Simulation summary

formula, symmetry, method, result, lab value
monoclinic MoO2, P21/c, GGA-PBEsol, "lattice constant a 5.531 Å; lattice constant b 4.857 Å; c lattice constant 5.616 Å; ∠(a, c) 120.32 °", "a = 4.86, c = 2.79 Å (distorted rutile, rutile-type subcell of distorted structure, on the paper's own axes)"
cubic Fe2MnGa, Fm-3m, MS2, cell volume per atom 11.4 Å³ per atom, -
orthorhombic As2O5, -, GGA-PBEsol, heat of formation -1.17 eV/atom, formation enthalpy = -221.1 kcal/mol (298 K)
Ni2SiO4 spinel, -, PBE0, cell volume per atom 9.3 Å³ per atom, "volume = 9.30 Å³/atom (293 K, diffraction)"